BaS2 (barium disulfide) (No. 15) by PBE0 -> computed E_g 3.34 eV [expt.: BaS2 (C2/c): optical gap 2.7 eV (give or take 0.1, taken as an indirect gap, at room temperature, from a Tauc plot of transmittance, on a polycrystalline film)]
AlGaAs2 (No. 8) by HSE06@PBE -> computed E_g 1.71 eV
MgCdSSe (No. 156), (11-20) facet, thickness t = 16.7 Å by DFT-PBEsol -> computed E_g 1.98 eV
Ni2Al5 (No. 12), (100) facet, thickness t = 8.9 Å by DFT (r2SCAN) -> computed E_g 0.00 eV
MgGeO3 (magnesium metagermanate) (No. 12) by RPBE -> computed E_g 2.38 eV [expt.: MgGeO3 (Pbca): optical gap 5.68 eV (polycrystal, 295 K, diffuse reflectance)]
GeSb2Se4 (R3m), sheet, 1 layer by hybrid DFT (HSE06) -> computed E_g 0.30 eV
TiTaAl4 (No. 38), (010) facet, thickness t = 3.9 Å by DFT (LDA) -> computed E_g 0.00 eV
In2AlAs3 (P3m1) by HSE06@PBE -> computed E_g 0.90 eV
monoclinic hafnium(IV) oxide by BLYP -> computed E_g 4.21 eV [expt.: band gap 5.8 eV (monoclinic)]
PbSn2O3 (No. 59), two-dimensional structure, 2-layer stack by HSE06@PBE -> computed E_g 2.12 eV
LaYO3 (lanthanum yttriate) (No. 156), (11-20) facet, thickness t = 7.6 Å by PBE0@PBE -> computed E_g 4.99 eV
TaVN2 (No. 44), (100) facet, thickness t = 5.7 Å by DFT-PBEsol -> computed E_g 0.00 eV
ZrSnGeSiO8 (No. 6) by DFT-PBEsol -> computed E_g 1.80 eV
AlBN2 (No. 156), (11-20) facet, thickness t = 5.7 Å by PBE0@PBE -> computed E_g 4.34 eV
InAlN2 (No. 156) by PBE+D3(BJ) -> computed E_g 0.93 eV [expt.: Al0.5In0.5N (alloy, wurtzite, P63mc): optical gap 2.56 eV (film, sputtered on sapphire, degenerate n-type 10^20-10^21 cm-3, Burstein-Moss shifted)]
Zn6SeS2Te3 (No. 157) by PBE0 -> computed E_g 2.07 eV